| Formula | Space group | measured | Theory | Volume [Å³ per atom] |
|---|---|---|---|---|
| orthorhombic AlLuSr2O5 | Ima2 | - | r²SCAN | 14.6 |
| triclinic FeMn2O6 | P1 | - | r2SCAN+U | 9.9 |
| orthorhombic W5TaB2H | Amm2 | - | r²SCAN | 12.2 |
| hexagonal SnKAs | P6_3mc | volume 31.21 Å³/atom (diffraction) | r2SCAN+rVV10 | 31.0 |
| tetragonal TaBS4 | I4_1/a | - | r²SCAN | 15.7 |
| hexagonal FeCaOS | P6_3mc | volume 17.29 Å³/atom (293 K, diffraction) | r²SCAN | 17.0 |
| monoclinic Mg3Fe3O10B2 | P2/m | - | r²SCAN | 9.6 |
| orthorhombic InRu2Sc6 | Immm | - | r²SCAN | 21.3 |
| cubic Fe2HgSe4 | Fd-3m | - | r2SCAN+rVV10 | 22.8 |
| orthorhombic VOF | Pna2_1 | - | r2SCANh | 10.7 |
| monoclinic PbTlRbS2 | P2_1/m | - | r2SCAN+rVV10 | 31.1 |
| tetragonal Be2NiCo | P4/mmm | - | GGA-PBE | 8.8 |
| monoclinic AlAgCl5 | C2/m | - | r2SCAN+rVV10 | 26.6 |
| rhombohedral Re2Sr3O9 | R-3m | - | GGA-PBE | 13.0 |
| KTaS3 | Cmc21 | - | r²SCAN | 28.0 |
| monoclinic MgAg2O4 | P2/m | - | r2SCAN+rVV10 | 14.1 |